## monoclinic Ta4AlSiC2 [Pm], at 20 GPa
DFT-PBEsol results
density of states within about 0.2 eV of the Fermi level: 0.338 states/eV per atom

## cubic nickel(II) sulfide [Fm-3m], -1% biaxial strain in the (001) plane
CHGNet 0.3.0 (machine-learned potential) results
volume: 12.9 Å³ per atom
measured: unstrained NiS (R3m): volume 13.96 Å³/atom (diffraction)

## w-BN [P63mc], +3% uniaxial strain along [0001]
DFT-PBEsol results
lowest optical phonon at the zone centre (negative if imaginary): 463.5 cm⁻¹
mean electronic relative permittivity: 4.699
measured: unstrained BN (cubic, F-43m): electronic permittivity 4.5 (300 K)

## zinc-blende InP [F-43m]
DFT (LDA) results
remark: doubtful
mean electronic relative permittivity: 12.21
long-wavelength refractive index (mean over directions): 3.495
measured: electronic permittivity 9.55 (zincblende), refractive index 3.1 (approximate)

## cubic HfCoSi [F-43m]
WC results
net moment: 0.25 μB per atom

## CrTi3ZrN5 [I4mm], -0.8% biaxial strain in the (001) plane
r²SCAN+rVV10 results
density of states within about 0.2 eV of the Fermi level: 0.347 states/eV per atom
spin polarisation near the Fermi level: -9.54 %
largest spin moment on one atom: 2.239 μB

## ZnNi2O4 [Fd-3m], +1% biaxial strain in the (111) plane
CHGNet 0.3.0 (machine-learned potential) results
volume: 10.5 Å³ per atom

## rhombohedral ZnZrI6 [R3]
PET-OMat-S+D3(BJ) (machine-learned potential) results
volume: 36.4 Å³ per atom

## BiSbSe3, 2D sheet, +2% uniaxial strain along a shortest lattice vector, other dimensions held
DFT (LDA) results
remark: doubtful
electron affinity: 5.43 eV

## MgSiP2 [Pna21]
PET-OMat-S (machine-learned potential) results
energy of formation: -0.43 eV per atom

## trigonal HfSeS [P3m1]
PBE+D3(BJ) results
theoretical band gap: 0.59 eV

## Mo2GeSi3 [Amm2]
DFT-PBEsol results
energy of formation: -0.49 eV per atom

## tetragonal V4PdAs [P4/mcc]
DFT-PBE results
volume: 14.5 Å³ per atom

## In2Al2P3As [Pm], on the lattice of In2Al2P3Sb
MACE-MPA-0 (machine-learned potential) results
shear modulus (Hill average): 31.68 GPa
Young's modulus (Hill average): 81.06 GPa
Poisson's ratio (Hill average): 0.279
longitudinal speed of sound in a polycrystal: 5.295 km/s
transverse speed of sound in a polycrystal: 2.930 km/s
elastic Debye temperature: 330.7 K

## hexagonal Sc2YAlO6 [P-6m2]
MACE-MPA-0 (machine-learned potential) results
volume: 12.6 Å³ per atom

## hexagonal titanium monosulfide [P-6m2]
DFT-PBE results
remark: doubtful
density of states within about 0.2 eV of the Fermi level: 0.188 states/eV per atom